DFT (LDA) run on MgSnO2 (P4/nmm) finished: electron band mass = 0.39 m_e
DFT (LDA) run on Ti2NbN3 (C2/m), C2/m order with 44% unlike pairs finished: formation energy from the elements = -1.94 eV per atom
SevenNet-0 (machine-learned potential) run on KVTe2 (R3m) finished: softest optical mode frequency at q = 0 (negative if unstable) = 72.05 cm^-1
hybrid DFT (HSE06) run on ScB3N4 (Imm2), at 3 GPa finished: calculated VBM–CBM gap = 2.91 eV
DFT-PBEsol run on sarcopside-type Ni3P2O8 (P2_1/c), +2% [010] uniaxial strain (remark: doubtful) finished: direction-averaged hole mass m_h (harmonic mean) = 1.859 m_e, max. atomic spin moment m_s = 1.615 Bohr magnetons, elastic strain energy = 2.161 meV per atom
WC run on SrZrO3 (Cmcm) finished: calculated minimum vertical band gap = 3.499 eV
rev-vdW-DF2 run on GeBi2Sb2Te7 (P-3m1), -3.6% (0001) biaxial strain finished: strain perpendicular to the (0001) plane = 4.050 %
DFT (r2SCAN) run on Sr3Bi2O8 (R-3m), cell parameters taken from Sr3V2O8 finished: electron band mass = 0.29 m_e
DFT-PBE run on SiGe (C2/m), +1.5% biaxial strain in the (100) plane, other dimensions held finished: direction-averaged hole mass m_h (harmonic mean) = 0.111 m_e, elastic strain energy = 5.607 meV per atom, direction-averaged in-plane stress σ_ip (positive for tension) = 2.644 GPa
DFT (LDA) run on Cs4GaVAs4 (I222), -3.6% (010) biaxial strain finished: total magnetic moment per atom = 0.00 μ_B/atom
HSE06@PBE run on alpha-PbO2-type tin dioxide finished: calculated minimum vertical band gap = 3.285 eV; vs lab value: SnO2 (Pbcn): band gap = 3.74 eV (film, optical transmission)
DFT-PBEsol run on chalcopyrite silver indium selenide, +1% (001) biaxial strain finished: elastic strain energy = 0.699 meV per atom, direction-averaged in-plane stress σ_ip (positive for tension) = 0.409 GPa
DFT-PBEsol run on Co3Ni4Cu3 (P3m1) finished: cell volume per atom = 10.7 Å3/atom
WC run on Fe2CoPdB2 (Cm), on the lattice of Fe2CoNiB2 finished: total magnetic moment per atom = 0.82 μ_B/atom
PET-OMat-S (machine-learned potential) run on Fe2Co3Ni3 (P4mm) finished: formation energy from the elements = -0.04 eV per atom
DFT-PBEsol run on MoFeB2 (Pmc2_1), -1% (100) biaxial strain finished: total magnetic moment per atom = 0.37 μ_B/atom
DFT-PBE run on PtPdSi (P3m1), under +1.5% shear between [1-100] and [0001] finished: mean nearest-neighbour (NN) spacing = 2.441 Å, d_min(Pt–first shell) = 2.416 Å, longest Pt–neighbour distance in the first coordination sphere = 2.496 Å
PET-OMAD-S (machine-learned potential) run on HfN (P63/mmc), at 5 GPa (remark: without LO-TO splitting) finished: top zone-centre optical mode = 654 cm^-1
PBE+U run on Mg2YVO6 (Cmcm) finished: cell volume per atom = 13.6 Å3/atom
PBE+D3(BJ)-ATM run on α-cristobalite SiO2 (P41212), at 6 GPa finished: cell volume per atom = 11.5 Å3/atom; vs lab value: SiO2 (P41212) at ambient pressure: volume = 14.11 Å³/atom (10 K, diffraction)
DFT-PBEsol run on ordered Ba0.5Sr0.5ZrO3 (Fm-3m), cell parameters taken from BaSrTi2O6 finished: electron band mass = 0.42 m_e
DFT-PBE run on wurtzite magnesium telluride, -0.5% (0001) biaxial strain finished: softest optical mode frequency at q = 0 (negative if unstable) = 39.01 cm^-1, direction-averaged optical dielectric constant = 5.543, direction-averaged n(0) = 2.354, birefringence n_∥ − n_⊥ relative to the optic axis = 0.026
TASK run on CaCo2Se4 (Fd-3m) finished: electron band mass = 0.62 m_e
PBE+D3(BJ) run on CdGeS2 (I4/mcm), +1.5% uniaxial strain along [001] finished: unit-cell parameter a = 8.254 Å, cell length c = 5.923 Å, density = 4.101 g/cm³, mean nearest-neighbour (NN) spacing = 2.457 Å, d_min(Cd–first shell) = 2.961 Å, longest Cd–neighbour distance in the first coordination sphere = 2.961 Å
DFT (LDA) run on Zr2PtNiSi4 (Pm) finished: formation energy from the elements = -0.65 eV per atom
DFT-PBE run on ordered Bi2Se0.5Te2.5, two-dimensional crystal, +3.6% in-plane uniaxial strain perpendicular to the shortest lattice vector finished: valence band maximum below the vacuum level = 5.35 eV
DFT-PBE run on Cd2MnZnO4 (Cm) finished: mean distance d_avg of the 4 nearest atoms from the O site = 2.133 Å
DFT-PBEsol run on Cd2Hg3ZnTe6 (P3m1), P3m1 order with 30% unlike pairs finished: calculated VBM–CBM gap = 0.00 eV
DFT-PBE run on In2GaAlO4 (P-31m), -0.5% biaxial strain in the (0001) plane finished: unit-cell parameter a = 5.148 Å, cell length c = 13.16 Å, density = 6.439 g/cm³, mean nearest-neighbour (NN) spacing = 2.043 Å, d_min(In–first shell) = 2.290 Å, longest In–neighbour distance in the first coordination sphere = 2.293 Å
PET-OMat-S (machine-learned potential) run on cubic perovskite lead titanate (remark: without LO-TO splitting) finished: top zone-centre optical mode = 462 cm^-1; vs lab value: PbTiO3 (tetragonal, P4mm): highest zone-centre phonon = 794 cm⁻¹ (single crystal, A1(LO3) mode, Raman)
DFT-PBEsol run on LiCdPtSn (F-43m) finished: stiffness matrix element C44 = 56.51 GPa, ν_VRH = 0.363
GW (G₀W₀@PBE) run on wurtzite gallium nitride, +1% (0001) biaxial strain finished: calculated minimum vertical band gap = 2.971 eV; vs lab value: unstrained GaN (2H, P63mc): band gap = 3.44 eV (direct)